First-principles data

At the sX-LDA level, a neutral Al-on-Ga antisite (site 1 of 3) in Sc2Ga3Al3N8 (space group Pm) (32-atom cell) shows a computed widest gap near the Fermi level of 3.798 eV and a computed gap between filled and empty levels of 3.798 eV. According to r²SCAN50, a Ni(Cu) center (site 2 of 2) in monoclinic KCu2NbSe4 (potassium copper niobium selenide) (space group Pm) (site fraction 1/8) has a computed widest gap near the Fermi level of 4.748 eV, a computed gap between filled and empty levels of 4.748 eV, a net spin moment of the cell of 1 μB and a largest spin moment on one atom of 1.046 μB. At the HSE level, Ti substituting for Zn in stannite Cu2ZnSiTe4 (space group I-42m) (1 in 5) (remark: doubtful) shows a computed widest gap near the Fermi level of 1.155 eV and a computed gap between filled and empty levels of 1.155 eV. In experiments on undoped Cu2ZnSiTe4 (stannite, I-42m), the band gap is 1.47 eV (300 K, direct). According to DD-r²SCANH, trigonal Cd5 Mg1 S2 Te4 (space group P3m1) has a computed widest gap near the Fermi level of 1.462 eV and a computed gap between filled and empty levels of 1.462 eV. According to HSE, a Re(Cu) center in chalcopyrite CuBS2 (10% Re doping) has a computed widest gap near the Fermi level of 1.192 eV, a computed gap between filled and empty levels of 1.192 eV and a net spin moment of the cell of 2 μB. Experiment gives undoped CuBS2 (I-42d) a band gap of 3.61 eV (powder, UV-Vis diffuse reflectance). At the HSE level, a Br(O) center (site 1 of 3) in orthorhombic CdZn3O4 (cadmium zinc oxide) (space group Pmn2_1) (site fraction 1/16) shows a computed widest gap near the Fermi level of 1.790 eV and a computed gap between filled and empty levels of 0.000 eV. As measured, CdZn3O4 (alloy, P63mc) has a band gap of 2.46 eV (film, near-band-edge luminescence). At the HSE level, monoclinic rubidium rhodizonate (space group C2/m) shows a computed widest gap near the Fermi level of 2.479 eV and a computed gap between filled and empty levels of 1.800 eV. According to HSE, a Pd(Zr) center in zircon-type ZrSiO4 (site fraction 1/6) has a computed widest gap near the Fermi level of 3.294 eV and a computed gap between filled and empty levels of 1.723 eV. In experiments on undoped ZrSiO4 (body-centred tetragonal, I41/amd), the band gap is 6.5 eV (approximate experimental value). At the GGA-PBEsol level, a neutral S-on-Cu antisite in CsCuS (space group Cmcm) (36-atom cell) (remark: doubtful) shows a computed widest gap near the Fermi level of 1.622 eV. According to HSE, a Va(N) (q = 0) center (site 4 of 6) in trigonal ScGa4AlN6 (scandium gallium aluminum nitride) (space group P3m1) (36-site supercell) has a computed widest gap near the Fermi level of 1.367 eV, a computed gap between filled and empty levels of 1.187 eV, a net spin moment of the cell of 1 μB and a largest spin moment on one atom of 0.149 μB. According to vdW-DF3-opt2, orthorhombic Ca4 O13 S1 Ta4 (space group Pmma) (long dopant–dopant distance) has a computed widest gap near the Fermi level of 1.256 eV and a computed gap between filled and empty levels of 1.256 eV. At the HSE level, an Al(Ga) center (site 2 of 4) in tetragonal As6 Ga7 N1 (space group I-4m2) (site fraction 1/14) shows a computed widest gap near the Fermi level of 1.005 eV and a computed gap between filled and empty levels of 1.005 eV. At the HSE level, an I(Te) center in tetragonal Al2 Se2 Te1 (space group I4_1md) (site fraction 1/8) shows a computed widest gap near the Fermi level of 1.984 eV, a computed gap between filled and empty levels of 0.831 eV, a net spin moment of the cell of 1 μB and a largest spin moment on one atom of 0.144 μB. At the HSE level, a Cu(Ge) (q = 0) center in monoclinic copper cadmium germanium selenide (space group Pc) (32-site supercell) (remark: doubtful: the run may have ended in a false, metastable or unconverged electronic or spin state) shows a computed widest gap near the Fermi level of 0.629 eV and a computed gap between filled and empty levels of 0.000 eV. Measurements on undoped Cu2CdGeSe4 (α, stannite type, I-42m) find a band gap of 1.29 eV. At the TASK level, a Se(Zn) center in stannite-type CZGS (site fraction 1/4) shows a computed widest gap near the Fermi level of 1.073 eV and a computed gap between filled and empty levels of 1.073 eV. As measured, undoped Cu2ZnGeS4 (stannite, I-42m) has a band gap of 2.25 eV (300 K, direct). According to HSE, rhombohedral InAlSb2 (indium aluminum antimonide) (space group R3m) has a computed widest gap near the Fermi level of 1.030 eV and a computed gap between filled and empty levels of 1.030 eV. According to HSE, a Va(S) (q = 0) center in rhombohedral Cs4 S1 Se1 (space group R-3m) (24-site supercell) has a computed widest gap near the Fermi level of 1.657 eV. According to LDA, a W(Mo) (q = 0) center in hexagonal W3MoS8 (tungsten molybdenum sulfide) (space group P-6m2) (48-site supercell) has a computed widest gap near the Fermi level of 0.843 eV and a computed gap between filled and empty levels of 0.843 eV. Measurements on Mo0.25W0.75S2 (alloy, P63/mmc) find an optical gap of 1.9 eV (1 layer, reflectance contrast at room temperature). According to HSE, a Ta(Sc) center (site 2 of 2) in orthorhombic scandium sesquisulfide (space group Fddd) (12.5% Ta doping) has a computed widest gap near the Fermi level of 1.121 eV and a computed gap between filled and empty levels of 0.000 eV. Measurements on undoped Sc2S3 (Fddd) find a band gap of 2.8 eV. At the r²SCAN level, a Se(O) center (site 2 of 2) in orthorhombic perovskite scandium aluminate (site fraction 1/24) (remark: doubtful: the cell isn't fully relaxed) shows a computed widest gap near the Fermi level of 4.076 eV and a computed gap between filled and empty levels of 4.076 eV. At the vdW-DF3-opt2 level, BaAgTeF (space group P4/nmm) shows a computed widest gap near the Fermi level of 1.477 eV and a computed gap between filled and empty levels of 1.477 eV. According to rVV10, a Va(Ti) (q = 0) center in trigonal Hf2ZrTi2S10 (hafnium zirconium titanium sulfide) (space group P-3m1) (45-site supercell) has a computed widest gap near the Fermi level of 0.479 eV and a computed gap between filled and empty levels of 0.479 eV. According to HSE, a Va(Al) (q = 0) center in tetragonal Li2TlAlSe4 (lithium thallium aluminum selenide) (space group I-4) (40-site supercell) (remark: doubtful) has a computed widest gap near the Fermi level of 0.994 eV. According to TASK, GaAl3Sb4 (space group Pmm2) has a computed widest gap near the Fermi level of 1.513 eV and a computed gap between filled and empty levels of 1.513 eV. According to GGA-PBEsol, an Al(Ga) center (site 3 of 3) in tetragonal InGaP2 (indium gallium phosphide) (space group P-4m2) (site fraction 1/8) has a computed widest gap near the Fermi level of 0.970 eV and a computed gap between filled and empty levels of 0.970 eV. Experimentally, InGaP2 (phase not stated) has a band gap of 1.83 eV (p-type layer in tandem cell). According to GGA-PBEsol, a Se(Te) center (site 1 of 2) in trigonal Cd1 S4 Te2 Zn5 (space group P3m1) (site fraction 1/8) has a computed widest gap near the Fermi level of 0.214 eV and a computed gap between filled and empty levels of 0.214 eV. At the r²SCAN level, Hg substituting for Cd in BeCdGe2P4 (space group I-4) (1 in 5) shows a computed widest gap near the Fermi level of 1.221 eV and a computed gap between filled and empty levels of 1.221 eV. According to DD-r²SCANH, a Va(W) (q = 0) center in monoclinic K2 O3 S1 W1 (space group C2/m) (28-site supercell) has a computed widest gap near the Fermi level of 5.712 eV and a computed gap between filled and empty levels of 5.712 eV. At the GW (G0W0 from r²SCAN) level, Tl2GeF6 (space group Fm-3m) shows a computed widest gap near the Fermi level of 7.724 eV and a computed gap between filled and empty levels of 7.724 eV. At the HSE level, an In(Ge) center in tetragonal germanium(IV) sulfide (space group I-42d) (site fraction 1/16) shows a computed widest gap near the Fermi level of 3.390 eV and a largest spin moment on one atom of 0.095 μB. In the lab, undoped GeS2 (phase not stated) shows a band gap of 3.4 eV. At the HSE level, Ge substituting for P (site 2 of 2) in B2PSb (space group R3m) (1 in 18) shows a computed widest gap near the Fermi level of 0.914 eV and a computed gap between filled and empty levels of 0.000 eV. According to HSE06+D3(BJ), orthorhombic GaAlS3 (gallium aluminum sulfide) (space group Cmc2_1) has a computed widest gap near the Fermi level of 3.503 eV and a computed gap between filled and empty levels of 3.503 eV.